formula & symmetry & system & theory & remark & volume [Å³ per atom] & measured \\
\hline
Li4MnF7 & F-43m & - & GGA-PBE & - & 12.3 & - \\
R8 Ge & - & +1.6% isotropic strain within the (0001) plane & Tersoff (force field) & - & 22.5 & unstrained Ge (Fd-3m): volume = 22.64 Å³/atom (298 K, diffraction) \\
beta-Li3N & P63/mmc & - & MS2 & - & 8.2 & Li3N (P6/mmm): volume = 11.36 Å³/atom (diffraction) \\
phenacite-type Ge3N4 & - & initial structure: P63 & SevenNet-l3i5+D3(BJ) (machine-learned potential) & - & 12.5 & - \\
TiHfSr2O6 & P4/mmm, tetragonal & at a pressure of 15 GPa & PET-OMat-S (machine-learned potential) & - & 12.3 & - \\
ordered Mg0.4Zn0.6O & R3m, rhombohedral & - & GGA-PBEsol & - & 11.9 & - \\
InZnH3 & Pm-3m & - & r²SCAN & - & 11.2 & - \\
MgO & P42/mnm, tetragonal & - & rigid-ion Morse (force field) & - & 12.6 & MgO (Fm-3m): volume = 9.34 Å³/atom (diffraction) \\
Al2LuYO6 & I-42m, tetragonal & - & r²SCAN & - & 9.9 & - \\
2H-CrSe2 & - & - & LDA & - & 17.9 & - \\
SnPd2Lu2 & P4/mbm, tetragonal & - & r²SCAN & - & 20.9 & - \\
ReTiSe4 & P-6m2, hexagonal & at a pressure of 1 GPa & PBE+D3(BJ) & - & 19.9 & - \\
Co7Zr4Ge6 & Im-3m, cubic & - & GGA-PBE & - & 14.4 & - \\
Al6WNb & P4/mmm, tetragonal & - & r2SCAN+SOC & - & 15.3 & - \\
WHfLi2O6 & R3, rhombohedral & - & GGA-PBE & - & 10.9 & - \\
PbAs & P-6m2, hexagonal & - & LDA & - & 23.5 & - \\
AlGaYN3 & Imm2, orthorhombic & - & PET-OMat-S (machine-learned potential) & - & 11.2 & - \\
B2 CuTi & - & - & r2SCAN+rVV10 & - & 14.3 & CuTi (P4/mmm): volume = 14.08 Å³/atom (diffraction) \\
Zn5CdMg2O8 & Cm, monoclinic & -0.5% isotropic strain within the (001) plane & LDA & - & 11.9 & - \\
Al2GaP3 & P3m1, trigonal & - & GFN1-xTB (tight binding) & - & 21.8 & - \\
TaBiBa2O6 & Pmm2, orthorhombic & +1.5% isotropic strain within the (001) plane & GGA-PBE & - & 18.4 & - \\
PbBi & Pm-3m & - & GGA-PBE & - & 31.9 & - \\
KInClBr & P4mm & - & GGA-PBEsol & - & 28.1 & - \\
Sn3Si4Ge7 & R3m & +1% biaxial strain in the (0001) plane & GGA-PBE & - & 25.6 & - \\
rutile NiF2 & - & +3% isotropic strain within the (001) plane & GGA-PBE & doubtful & 11.5 & unstrained NiF2 (P42/mnm): volume = 11.12 Å³/atom (diffraction) \\
Al5YN6 & P3m1, trigonal & +3% isotropic strain within the (11-20) plane & PET-OMat-S+D3(BJ) (machine-learned potential) & - & 12.0 & - \\
RuCuCo & Imm2 & - & PET-OMat-S (machine-learned potential) & - & 12.1 & - \\
MoSSe & P-6m2 & - & PBE+D3(BJ) & - & 18.4 & - \\
Hf2SrBaO6 & P4/mmm, tetragonal & - & r2SCAN+rVV10 & - & 14.0 & - \\
ScAsO4 & I41/a, tetragonal & - & MACE-MPA-0 (machine-learned potential) & - & 10.8 & - \\
ordered W0.5Mo0.5S3 & P4mm, tetragonal & - & r²SCAN & - & 30.1 & - \\
PtSn3Se8 & P-3m1, trigonal & - & rev-vdW-DF2 & - & 24.7 & - \\